{"formula": "ordered CdSe0.5S0.5", "sg": "P-4m2", "case": "under uniaxial strain of -1% in the [100] direction", "xc": "r2SCAN meta-GGA", "calculated E_gap [eV]": 1.22}
{"formula": "CrTaO4", "sg": "Pmn21", "case": "spin-unpolarized", "xc": "r2SCANh", "calculated E_gap [eV]": 0.00, "experiment": "CrTaO4 (alloy, P42/mnm): band gap 2.82 eV (UV-vis diffuse reflectance)"}
{"formula": "Ga3Se2S", "case": "2D sheet", "xc": "HSE06@PBE", "calculated E_gap [eV]": 2.78}
{"formula": "Ga2NAs", "sg": "P-4m2", "case": "applied [001]–[110] shear of +0.75%", "xc": "PBE+D4", "calculated E_gap [eV]": 0.00}
{"formula": "Li2PbNb2O7", "sg": "I4/mmm", "xc": "DFT-LDA", "calculated E_gap [eV]": 1.53}
{"formula": "Ge2Sb2Te5", "sg": "Cm", "case": "+3% uniaxial strain along [001], other dimensions held", "xc": "DFT (PBE)", "remark": "doubtful: the gap is so narrow that the bands may be crossed or inverted", "calculated E_gap [eV]": 0.04, "experiment": "unstrained Ge2Sb2Te5 (phase not stated): optical gap 0.5 eV (polycrystal, optical absorption)"}
{"formula": "Nb4TiCN4", "sg": "R3m", "case": "in the Nb4CrCN4 lattice", "xc": "optB86b-vdW", "calculated E_gap [eV]": 0.00}
{"formula": "InGa2AlO6", "sg": "R3", "xc": "DFT (PBEsol)", "calculated E_gap [eV]": 2.64}